{"formula": "tetragonal ZrTa2HfN2", "sg": "P4mm, no. 99", "case": "neutral tantalum-on-hafnium antisite, 24-atom cell, chemical potentials of the pure elements", "xc": "DFT-r2SCAN", "remark": "doubtful: it includes the strain energy of another functional's geometry", "formation energy E_f [eV]": 0.35}
{"formula": "monoclinic BaSeS (010)", "sg": "Cc, no. 9", "case": "film thickness 7.4 Å", "xc": "DFT-PBE", "VBM depth below vacuum [eV]": 3.80}
{"formula": "Ga2PAs", "sg": "P3m1", "case": "(11-20) surface, 3.9 Å film", "xc": "DFT-PBEsol", "E_surf [J/m²]": 0.58}
{"formula": "orthorhombic TiGaSb (100)", "sg": "Fdd2, no. 43", "case": "film thickness 6.7 Å", "xc": "DFT-PBE", "mean nearest-neighbour distance [angstrom]": 2.703, "film thickness (nucleus to nucleus) [angstrom]": 5.766, "minimum nearest-neighbour distance [angstrom]": 2.627}
{"formula": "trigonal GaAlNP (11-20)", "sg": "P3m1, no. 156", "case": "film thickness 7.0 Å", "xc": "DFT-PBEsol", "electron affinity (EA) [eV]": 4.28}
{"formula": "tetragonal platinum(II) sulfide", "sg": "P42/mmc, no. 131", "case": "antimony atom occupying a platinum lattice site, 1 out of 16", "xc": "WC", "calculated electronic gap between occupied and empty levels [eV]": 0.000}
{"formula": "monoclinic Sc2GaAl3N6", "sg": "Cm, no. 8", "case": "neutral scandium vacancy (site 1 of 2), 36-atom cell, chemical potentials of the pure elements", "xc": "SevenNet-0+D3(BJ) (machine-learned potential)", "formation energy E_f [eV]": 9.51}
{"formula": "NiAs-type NiBi", "sg": "P63/mmc", "case": "(11-20) surface, 4.1 Å film", "xc": "DFT-PBEsol", "mean nearest-neighbour distance [angstrom]": 2.553, "film thickness (nucleus to nucleus) [angstrom]": 2.599, "minimum nearest-neighbour distance [angstrom]": 2.553}
{"formula": "orthorhombic titanium dioxide (001)", "sg": "Pnma, no. 62", "case": "film thickness 9.0 Å", "xc": "AM05", "VBM depth below vacuum [eV]": 6.18, "experimental value": "TiO2 (P42/mnm): ionisation energy 7.36 eV (single crystal, (001) face, photoelectron spectroscopy)"}
{"formula": "MoVS3Se", "sg": "P3m1", "case": "Sc substituting for V, 1 in 4", "xc": "PBE+D3(BJ)", "DOS near EF (about ±0.4 eV) [states/eV per atom]": 0.378, "total magnetization of the cell [Bohr magnetons]": 0.000, "maximum site-projected spin moment [Bohr magnetons]": 0.000}
{"formula": "trigonal PdCo2Si6 (10-10)", "sg": "P-3m1, no. 164", "case": "film thickness 6.5 Å", "xc": "optB86b-vdW", "DOS near EF (about ±0.2 eV) [states/eV per atom]": 0.472}
{"formula": "triclinic Rb3AgAu2C6N6", "sg": "P-1, no. 2", "xc": "DFT-PBE", "crystallographic density Dx [g/cm^3]": 3.083, "mean nearest-neighbour distance [angstrom]": 1.623, "lattice parameter a [angstrom]": 7.999, "lattice parameter b [angstrom]": 8.001, "length of lattice vector c [angstrom]": 9.955, "avg. distance from Au to its 2 NNs [angstrom]": 1.977}
{"formula": "BC8 silicon (110)", "case": "H-terminated 4.7 Å slab", "xc": "DFT-HSE06", "VBM depth below vacuum [eV]": 5.51}
{"formula": "rutile-type vanadium(II) fluoride", "case": "neutral fluorine self-interstitial, 24-atom supercell at +0.5% (001) epitaxial strain", "xc": "DFT-PBEsol", "largest displacement magnitude among host-lattice atoms [angstrom]": 1.134}
{"formula": "rhombohedral Al3InAsSb3", "sg": "R3m, no. 160", "xc": "DFT-HSE06", "calculated band gap [eV]": 1.15}
{"formula": "rhombohedral ordered Hf0.5Zr0.5Se2 (11-20)", "sg": "R-3m, no. 166", "case": "film thickness 9.9 Å", "xc": "PET-OMat-S (machine-learned potential)", "E_surf [J/m²]": -0.37}
{"formula": "monoclinic RuNiSi2 (100)", "sg": "P21, no. 4", "case": "film thickness 4.6 Å", "xc": "DFT-PBEsol", "E_surf [J/m²]": 2.71}
{"formula": "TiAgAl2", "sg": "P4/mmm", "xc": "PET-OMAD-S (machine-learned potential)", "lowest ω_opt(Γ) (< 0 if imaginary) [cm-1]": 93.09}
{"formula": "tetragonal AlSc2N3 (001)", "sg": "I4/mmm, no. 139", "case": "film thickness 13.1 Å", "xc": "DFT-PBEsol", "VBM depth below vacuum [eV]": 2.87}
{"formula": "ilmenite-type nickel titanate (0001)", "case": "film thickness 9.2 Å", "xc": "DFT-PBE", "VBM depth below vacuum [eV]": 5.33}
{"formula": "rutile vanadium dioxide (100)", "case": "film thickness 6.9 Å", "xc": "DFT-PBE", "vacuum work function [eV]": 5.78, "experimental value": "VO2 (P21/c): work function 4.81 eV"}
{"formula": "rock-salt lithium chloride (001)", "sg": "Fm-3m, no. 225", "case": "film thickness 10.3 Å", "xc": "DFT-PBE", "film thickness (nucleus to nucleus) [angstrom]": 7.854, "minimum nearest-neighbour distance [angstrom]": 2.451}
{"formula": "trigonal sulfur", "sg": "P3221, no. 154", "case": "substitutional arsenic impurity, 1 out of 27", "xc": "DFT-PBE", "lattice parameter a [angstrom]": 5.035, "length of lattice vector c [angstrom]": 4.418, "average bond length at the dopant site (2 nearest neighbors) [angstrom]": 2.269, "volumetric strain based on volume per atom [%]": 2.213}
{"formula": "orthorhombic Th2CeO6", "sg": "Immm, no. 71", "xc": "DFT-r2SCAN", "atomic volume [Å^3/atom]": 14.2}
{"formula": "trigonal Ta2NbC3 (10-10)", "sg": "P-3m1, no. 164", "case": "film thickness 10.9 Å", "xc": "DFT-PBE", "remark": "doubtful: it includes the strain energy of another functional's geometry", "E_surf [J/m²]": 3.44}
{"formula": "tetragonal YInV2O8", "sg": "I-4, no. 82", "case": "neutral vanadium vacancy (site 1 of 2), 24-atom supercell", "xc": "DFT-PBEsol", "total magnetization of the cell [Bohr magnetons]": 4.999, "maximum site-projected spin moment [Bohr magnetons]": 0.724}
{"formula": "spinel zinc indate", "sg": "Fd-3m, no. 227", "xc": "PBE0@PBE", "calculated band gap [eV]": 3.36}
{"formula": "hexagonal SnSSe", "sg": "P63mc, no. 186", "case": "two-dimensional (2D) nanosheet, N = 4 layers", "xc": "HSE06@PBE", "calculated lowest direct bandgap [eV]": 1.494}
{"formula": "MoS2", "case": "sheet", "xc": "DFT-PBE", "electron affinity (EA) [eV]": 4.08}
{"formula": "tetragonal GeSi2N4", "sg": "I-42d, no. 122", "case": "neutral silicon-on-germanium antisite, 28-atom supercell", "xc": "DFT-PBEsol", "mean outward NN displacement Δr around the defect [angstrom]": -0.088, "largest displacement magnitude among host-lattice atoms [angstrom]": 0.089}
{"formula": "orthorhombic Ni3Fe (100)", "sg": "Pmmn, no. 59", "case": "film thickness 8.1 Å", "xc": "DFT-PBE", "net magnetic moment μ [μB per atom]": 1.19}
{"formula": "monoclinic PdNiGeSi", "sg": "P21, no. 4", "xc": "PET-OMat-S (machine-learned potential)", "formation energy [eV atom⁻¹]": -0.31}